First-principles data

The (001) face of rutile IrO2 (8.0 Å thick film) was studied in LDA, where its γ_surf equals 3.4 J/m2.
Tungsten incorporated on the niobium sublattice (W_Nb) (site 2 of 2) in ordered NbAs0.5P0.5 (Pc, monoclinic) (1 out of 16) was studied in r2SCAN, where its cell parameter a equals 4.798 Å, its b-axis length equals 4.797 Å, its cell length c equals 6.262 Å, its mean dopant–neighbour distance over the 6 closest atoms equals 2.554 Å and its relative variation of the volume per atom equals -0.646 %.
Within PBE, zinc incorporated on the gallium sublattice (Zn_Ga) in AlGaNP (Pmm2, orthorhombic) (1 out of 8) is found to have a substitution energy E_sub of 0.6 eV.
Within r2SCAN, the (11-20) face of ordered LiZnP0.5As0.5 (R3m, rhombohedral) (6.2 Å thick film) is found to have a calculated band-gap energy of 1.0 eV.
The (100) surface of rutile SnO2 (P42/mnm) (4.8 Å film) was studied in RPBE+D3, where its electron affinity equals 6.1 eV. Experimentally, SnO2 (P42/mnm) has an electron affinity of 4.8 eV.
A neutral Sc-on-Cd antisite in CdSc2O4 (Fd-3m) (28-atom cell) was studied in r2SCAN, where its average displacement of first-nearest-neighbor atoms away from the defect site equals -0.157 Å and its maximum atomic displacement in the host lattice equals 0.158 Å.
ordered Zr0.5Ti0.5 (P-3m1, trigonal) was studied in PET-MAD-S 1.6 (machine-learned potential), where its enthalpy of formation equals 0.1 eV atom⁻¹.
ordered Hf0.5Ti0.5 (C2/m, monoclinic) was studied in PBE, where its cell volume per atom equals 20 Å3/atom.
IrCoGe2 (iridium cobalt germanide) (P2_1, monoclinic) was studied in PBEsol (remark: without LO-TO splitting), where its highest optical phonon frequency at Γ equals 285 cm⁻¹.
Within PBE, FeGa2F9 (P-3m1) is found to have a largest local magnetic moment (spin contribution) of 4.181 μB.
The (11-20) surface of PdGa2Al2Ge (R3m) (8.6 Å film) was studied in LDA, where its DOS within ~0.2 eV of E_F equals 0.335 states/eV per atom.
Within BLYP, potassium incorporated on the barium sublattice (K_Ba) in Ba3P (barium phosphide) (P-31m, trigonal) (1 out of 18) is found to have a DOS within ~0.4 eV of E_F of 0.724 states/eV per atom.
Within PET-OMat-S (machine-learned potential), ordered In0.375Ga0.375Al0.25P (C2, monoclinic) is found to have an enthalpy of formation of -0.4 eV atom⁻¹.
intermetallic Mg3Cu5 (Amm2, orthorhombic) was studied in LDA, where its calculated band-gap energy equals 0.0 eV.
Within SCAN, the (10-11) face of hcp Cu (P6_3/mmc, hexagonal) (7.9 Å thick film) (remark: doubtful: it includes the strain energy of another functional's geometry) is found to have a γ_surf of 1.7 J/m2. Experimentally, Cu (Fm-3m) has a mean surface energy of 1.65 J/m² (solid-vapour).
Within PBEsol, phosphorus incorporated on the selenium sublattice (P_Se) in a sheet of MoSe2 (molybdenum selenide) (7.14% P doping) is found to have a geometric thickness (center to center of the outermost atoms) of 3.358 Å, a mean dopant–neighbour distance over the 3 closest atoms of 2.367 Å and a change in the in-plane area per atom of 0.316 %.
The (0001) face of A-type Y2O3 (11.8 Å thick film) was studied in HSE06@PBE, where its calculated minimum direct band gap equals 5.828 eV. Experiment gives bulk Y2O3 (Ia-3) a band gap of 5.6 eV (approximate).
Within PET-OMAD-S+D3(BJ) (machine-learned potential), Na2Li2InVO6 (Cm) is found to have an elastic-constant Debye temperature T_D of 277.2 K.
Within rSCAN, LiCuBr2 (lithium copper bromide) (P-4m2, tetragonal) is found to have a calculated band-gap energy of 2.2 eV.
chalcopyrite GaAgTe2 was studied in r2SCAN, where its enthalpy of formation equals -0.3 eV atom⁻¹. Experimentally, it has a formation enthalpy of -0.3099 eV/atom (298 K, EMF).
Within PET-OMAD-S (machine-learned potential), ilmenite-type LiNbO3 (R-3) is found to have a cell volume per atom of 11 Å3/atom. In the lab, it shows a volume of 11.26 Å³/atom (diffraction).
Within PET-MAD-S 1.6 (machine-learned potential), Sn2SiGe3 (P3m1, trigonal) is found to have an incompressibility of 56 GPa.
The (10-10) face of intermetallic W2Mo (P-3m1, trigonal) (15.4 Å thick film) was studied in r2SCAN, where its γ_surf equals 3.6 J/m2.
The (100) face of VTaO4 (vanadium tantalum oxide) (Cmmm, orthorhombic) (6.6 Å thick film) was studied in PBEsol, where its average nearest-neighbour interatomic distance equals 1.878 Å, its vertical distance between the film's topmost and bottommost nuclei equals 6.033 Å and its min. internuclear distance equals 1.777 Å.